As measured, Au2Ho (I4/mmm) has a volume of 20.15 Å³/atom (diffraction). With revPBE, we obtain for Au2Ho in I4/mmm, #139 a volume of 21.4 Å³/atom. Calculations on CuPbAsS3 in Pmn21, #31 with r2SCAN+D3 yield a formation enthalpy of -0.39 eV per atom. In the lab, Ni2TiGa (Fm-3m) shows a = 5.88 Å (diffraction). With HSE06+D3, we obtain for Heusler Ni2TiGa in Fm-3m a lattice parameter along the a axis of 5.744 Å. Experiment gives Sr3(PO4)2 (R-3m) a bulk modulus of 89.5 GPa (powder, room-temperature synchrotron XRD in multianvil press to 20 GPa). With PBE+D3, we obtain for alpha-tristrontium phosphate a bulk modulus of 91 GPa. With vdW-DF-cx, we obtain for AuI in P42/ncm a calculated minimum direct band gap of 1.51 eV. In experiments on SrS (Fm-3m), the smallest direct gap is 4.83 eV (NaCl type, single crystal, 2 K, direct gap at X point). Calculations on rock-salt strontium monosulfide in Fm-3m, #225 (structure relaxed with r2SCAN+rVV10) with G0W0@PBE yield a calculated minimum direct band gap of 4.65 eV. With r2SCANh, we obtain for Heusler GaTiCo2 a μ_spin(Co) of 1.49 μB. When Ba3MgTa2O9 (P-3m1) is measured, a = 5.782, c = 7.067 Å (trigonal). With optB86b-vdW, we obtain for Ba3MgTa2O9 in P-3m1 a lattice parameter along the a axis of 5.780 Å and a lattice constant c of 7.103 Å. With vdW-DF2, we obtain for ferroelectric sodium nitrite an effective isotropic shear modulus μ of 12.6 GPa, a polycrystalline elastic modulus E of 33.2 GPa, an aggregate Poisson's ratio of 0.313, a single-crystal elastic constant C11 of 36.5 GPa, a single-crystal elastic constant C12 of 22.7 GPa and a single-crystal elastic constant C13 of 12.7 GPa. In the lab, InRbS2 (C2/c) shows a volume of 29.33 Å³/atom (diffraction). With revTPSS, we obtain for InRbS2 in C2/c, #15 a volume of 30.5 Å³/atom. With vdW-DF-cx, we obtain for Cu2Sc in I4/mmm, #139 a formation enthalpy of -0.27 eV per atom. As measured, SnVFe2 (Fm-3m) has a = 5.959 Å (diffraction). Calculations on Heusler SnVFe2 with r2SCAN0 yield a lattice parameter along the a axis of 6.249 Å. With PBE0, we obtain for B2 ScAl in Pm-3m a volume of 19.0 Å³/atom. Measurements on Ba0.6Sr0.4TiO3 (alloy, Pm-3m) find an optical gap of 3.1 eV (ceramic, UV-vis absorption). Calculations on Ba3Sr2Ti5O15 in C2/m with r2SCAN0 yield a calculated VBM–CBM gap of 4.36 eV. In the lab, Ni (Fm-3m) shows a volume of 10.94 Å³/atom (diffraction). Calculations on fcc nickel with OFR2 yield a volume of 10.4 Å³/atom. With HSE06+D3, we obtain for VMgLiO4 in Cmcm, #63 (remark: of the electrons alone, at long wavelengths) a refr. index of 1.82 and an optical anisotropy Δn of 0.0272. Calculations on calcium iridate in Cmcm, #63 with BLYP yield a formation enthalpy of -1.81 eV per atom. In the lab, PtAs2 (Pa-3) shows a bulk modulus of 224 GPa (cubic pyrite, powder, synchrotron X-ray diffraction in diamond anvil cell). Calculations on pyrite-type platinum diarsenide with r2SCAN yield a bulk modulus of 153 GPa. Measurements on ZnCs2Ge3Te8 (P212121) find a volume of 35.86 Å³/atom (293 K, diffraction). With PBE+D3, we obtain for ZnCs2Ge3Te8 in P212121, #19 a volume of 35.1 Å³/atom. In the lab, GeP (C2/m) shows a formation enthalpy of -21 kJ/mol (298.15 K). With RPA, we obtain for monoclinic GeP in C2/m (on the r2SCAN+rVV10 structure) a formation enthalpy of -0.03 eV per atom. When YbP (Fm-3m) is measured, the bulk modulus is 104 GPa (295 K, synchrotron powder X-ray diffraction under pressure). Calculations on NaCl-type ytterbium(III) phosphide with revPBE+D3 yield a bulk modulus of 73 GPa. In the lab, KCl (Fm-3m) shows a highest zone-centre phonon of 145.4 cm⁻¹. Calculations on rock-salt muriate of potash in Fm-3m, #225 with RPBE (remark: without LO-TO splitting) yield a highest Γ-point phonon frequency of 105 1/cm. Calculations on T′-Nd2CuO4 in I4/mmm (on the r2SCAN structure) with r2SCAN with independent particles and r2SCAN's gap yield a high-frequency dielectric constant ε∞ of 7.30. Calculations on thallous telluride in C2/c, #15 with rev-vdW-DF2 yield a lattice parameter along the a axis of 15.913 Å, a length of lattice vector b of 9.050 Å, a lattice constant c of 31.492 Å and a β angle of 100.35 °.